Computed values

At the r2SCAN+U level, Ni2Mo3O8 (P63mc, #186) shows a magnetic moment of 0.31 Bohr magnetons per atom.
At the HSEsol level, C15 LaRu2 (Fd-3m) shows a magnetic moment of 0.15 Bohr magnetons per atom.
According to optB86b-vdW, GdNi (Cmcm) (remark: in its own antiferromagnetic order) has a magnetic moment of 0.00 Bohr magnetons per atom. When it is measured, the saturation moment per atom is 3.7 μB (bulk magnetization).
At the r2SCAN level, gaspéite (NiCO3) (remark: in its own antiferromagnetic order) shows a magnetic moment of 0.00 Bohr magnetons per atom.
According to OFR2, Cr3Si-type Nb3Al has a magnetic moment of 0.00 Bohr magnetons per atom.
According to PBE0, Tl2Ba2CaCu2O8 (I4/mmm, #139) (remark: in its own antiferromagnetic order) has a magnetic moment of 0.00 Bohr magnetons per atom.
According to HSEsol, EuGa2Se4 (Fddd, #70) has a magnetic moment of 0.00 Bohr magnetons per atom.
At the r2SCAN+D3 level, cubic EuTiO3 (remark: in its own antiferromagnetic order) shows a magnetic moment of 0.00 Bohr magnetons per atom. As measured, EuTiO3 (perovskite, slightly tetragonal at low temperature, I4/mcm) has a saturation moment per atom of 1.346 μB (powder, SQUID magnetometry).
At the RPBE level, uvarovite (Ca3Cr2Si3O12) (remark: in its own antiferromagnetic order) shows a magnetic moment of 0.00 Bohr magnetons per atom.
According to SCAN, Mo (Im-3m) has a magnetic moment of 0.00 Bohr magnetons per atom.
According to B3LYP, B2 LuPd has a magnetic moment of 0.00 Bohr magnetons per atom.
At the revPBE+D3 level, Ni2MnGa (Fm-3m) shows a magnetic moment of 1.01 Bohr magnetons per atom. Measurements on it find a saturation moment per atom of 1.05 μB.
At the PBEsol level, CrCl2 (Pnnm, #58) (remark: in its own antiferromagnetic order) shows a magnetic moment of 0.00 Bohr magnetons per atom.
At the revPBE+D3 level, MnV2O4 (Fd-3m) (remark: D3 may have made this false) shows a magnetic moment of 0.14 Bohr magnetons per atom. When it is measured, the saturation moment per atom is 0.3 μB (spinel).
At the AM05 level, alpha-MnMoO4 (C2/m) (remark: in its own antiferromagnetic order) shows a magnetic moment of 0.00 Bohr magnetons per atom.
According to RPBE, cubanite (CuFe2S3) (Pnma) (remark: in its own antiferromagnetic order) has a magnetic moment of 0.00 Bohr magnetons per atom.
According to rev-vdW-DF2, Heusler Ni2VSn (Fm-3m, #225) (remark: in its own antiferromagnetic order) has a magnetic moment of 0.00 Bohr magnetons per atom.
According to PBEsol, VCl3 (R-3, #148) has a magnetic moment of 0.50 Bohr magnetons per atom.
At the vdW-DF2 level, CeSn3 (Pm-3m) (remark: in its own antiferromagnetic order) shows a magnetic moment of 0.00 Bohr magnetons per atom.
According to revTPSS, Zr3Al (Pm-3m) has a magnetic moment of 0.00 Bohr magnetons per atom.
At the HSE06 level, YbB6 (Pm-3m, #221) shows a magnetic moment of 0.00 Bohr magnetons per atom.
According to r2SCAN0, A15 Cr3Si (remark: in its own antiferromagnetic order) has a magnetic moment of 0.00 Bohr magnetons per atom.
At the optB86b-vdW level, hexagonal MnPtGa (remark: in its own antiferromagnetic order) shows a magnetic moment of 0.00 Bohr magnetons per atom. Experimentally, it has a saturation moment per atom of 1.05 μB (Ni2In type, powder, magnetometry).
According to revPBE+D3, tolbachite (CuCl2) (C2/m) (remark: in its own antiferromagnetic order) has a magnetic moment of 0.00 Bohr magnetons per atom.